Calculated properties

Li2NbO6Ta [#146], -0.75% uniaxial deformation along [0001]
functional: HSE06@PBE
theoretical lowest direct bandgap: 5.522 eV

Hf3Nb2Mo3N8 [Pm]
functional: PBEsol
mean atomic volume: 10.7 A^3/atom

orthorhombic LaO3Sc, +3% uniaxial deformation along [001], cell otherwise fixed
functional: PBEsol
E_strained − E_unstrained: 10.36 meV/atom
uniaxial stress σ (positive in tension): 8.378 GPa

O6SbSn2V [#38]
functional: PBE
mean atomic volume: 18.0 A^3/atom

InGa2AlO6 [Cm], +2.25% shear strain between [001] and [010]
functional: PBE
average nearest-neighbour interatomic distance: 1.874 Å
smallest first-neighbour distance of gallium: 1.830 Å
d_max from Ga to its first coordination shell: 2.232 Å

InTe [P-6m2]
functional: r2SCAN+rVV10
mean atomic volume: 35.8 A^3/atom
experiment: InTe (Fm-3m): volume 29.22 Å³/atom (diffraction)

CuI2Li [#123]
functional: PBE
remark: without LO-TO splitting
highest-frequency Γ mode without LO–TO splitting: 183 cm-1

In3Pd8Sn [#187], pressurized to 12 GPa
functional: r2SCAN
ΔV/V: -6.510 %

GaP [#186], pressurized to 10 GPa
functional: PBE
mean atomic volume: 18.8 A^3/atom
experiment: GaP (F-43m) at ambient pressure: volume 20.24 Å³/atom (diffraction)

NiPtW2 [#47]
functional: PBE
remark: without LO-TO splitting
highest-frequency Γ mode without LO–TO splitting: 213 cm-1

Mn3IrAl3Sn [P-6m2], -2.4% biaxial strain in the (0001) plane, other dimensions held
functional: MACE-MPA-0 (machine-learned potential)
E_strained − E_unstrained: 13.56 meV/atom
avg. in-plane stress (+ = tension): -6.607 GPa

Cu3In5SbSn3 [#38], using the Au3In5Sn3Sb cell parameters
functional: PBEsol
DOS within ~0.4 eV of EF: 0.446 states/eV per atom